DFT results

| Crystal | Symmetry | System | Theory | Result | experimental value |
|---|---|---|---|---|---|
| SnGe$_3$O$_8$ | C2/m, no. 12 | uniaxially strained by -1% along [100] | HSE06@PBE | computed smallest direct gap 3.175 eV | - |
| InAlS3 | R3c | +2% biaxial strain in the (0001) plane | GW (G0W0 from PBE) | computed smallest direct gap 2.458 eV | - |
| C$_3$H$_6$S | P2$_1$/c, no. 14 | - | HSE06+D3(BJ) | computed smallest direct gap 3.074 eV; hole mass (harmonic mean over directions) 3.909 m_e | - |
| Cu$_4$P$_3$S$_4$ | P$\bar{1}$, no. 2 | ε$_{biax}$ = -2.4% in the (001) plane | B1WC | computed smallest direct gap 2.286 eV | - |
| Pb3CdS2Se2 | R3m | - | evGW0@r²SCAN | computed smallest direct gap 0.991 eV | - |
| In$_3$AlP$_3$As | Cm, no. 8 | ε$_{biax}$ = -1.2% in the (010) plane | HSE06@PBE | computed smallest direct gap 1.651 eV | - |
| SrAuO$_2$ | C2/m, no. 12 | uniaxially strained by -0.5% along [010] | r²SCAN0 | computed smallest direct gap 4.100 eV | - |
| Ba$_4$PbSeI$_2$ | P2/m, no. 10 | - | optB88-vdW | computed smallest direct gap 0.178 eV | - |
| GeSi$_8$C | R3m, no. 160 | - | GFN1-xTB (tight binding) | computed smallest direct gap 0.158 eV | - |
| elemental nitrogen | P6$_3$/mmc, no. 194 | external pressure of 0.5 GPa | DFT-LDA | computed smallest direct gap 6.210 eV | N2 (Pa-3): optical gap 8.5 eV (film, 6 K, VUV absorption) |
| gamma-lead tetragermanate | - | - | LAK | computed smallest direct gap 4.446 eV | - |
| MgZnBiSbN$_4$ | Pc, no. 7 | ε$_{biax}$ = +1% in the (001) plane | DFT (PBEsol) | computed smallest direct gap 1.472 eV | - |
| perfluoroethylene | P2$_1$/c, no. 14 | external pressure of 2 GPa | revTPSS | computed smallest direct gap 5.427 eV | - |
| B$_8$P$_6$SbAs | Amm2, no. 38 | uniaxially strained by -3.6% along [001] | DD-RSH-CAM | computed smallest direct gap 1.344 eV | - |
| silicon(IV) oxide | P6$_3$22, no. 182 | uniaxially strained by -0.8% along [11$\bar{2}$0] | hybrid DFT (HSE06) | computed smallest direct gap 7.385 eV; median energy of the optical transitions 15.90 eV; energy relative to the unstrained cell 0.397 meV/atom; uniaxial stress, positive in tension -0.584 GPa | unstrained SiO2 (P42/mnm): optical gap 8.75 eV (single crystal, 290 K, optical absorption threshold) |
| HgMg4Se2Te3 | R3m | -1.6% uniaxial strain along [11-20] | hybrid DFT (HSE06) | computed smallest direct gap 1.483 eV; hole mass (harmonic mean over directions) 0.307 m_e | - |
| C$_9$H$_7$P$_3$ | P$\bar{1}$, no. 2 | ε$_{biax}$ = +2% in the (001) plane | HSE06+D3 | computed smallest direct gap 1.936 eV; energy relative to the unstrained cell -0.235 meV/atom; mean in-plane stress, positive in tension 0.204 GPa | - |
| delafossite YCuO$_2$ | R$\bar{3}$m, no. 166 | ε$_{biax}$ = +2.4% in the (10$\bar{1}$0) plane | mTASK | computed smallest direct gap 3.874 eV | - |
| LaBiO$_3$ | P$\bar{3}$m1, no. 164 | lattice parameters set to YBiO$_3$ values | AM05 | computed smallest direct gap 2.658 eV | - |
| BaPbTi2O6 | Cm | - | LDA+U | computed smallest direct gap 2.774 eV | - |
| tetrafluorobenzene | P2$_1$/c, no. 14 | - | DFT-LDA | computed smallest direct gap 3.866 eV | - |
| Ga$_2$GeS$_5$ | Cmcm, no. 63 | - | DFT (r2SCAN) | computed smallest direct gap 1.366 eV | - |
| Cd$_5$HgS$_5$Se | Cm, no. 8 | - | DFT (r2SCAN) | computed smallest direct gap 1.098 eV | - |
| HfGeSeTe$_3$ | Cmc2$_1$, no. 36 | external pressure of 6 GPa | revPBE0 | computed smallest direct gap 1.108 eV | - |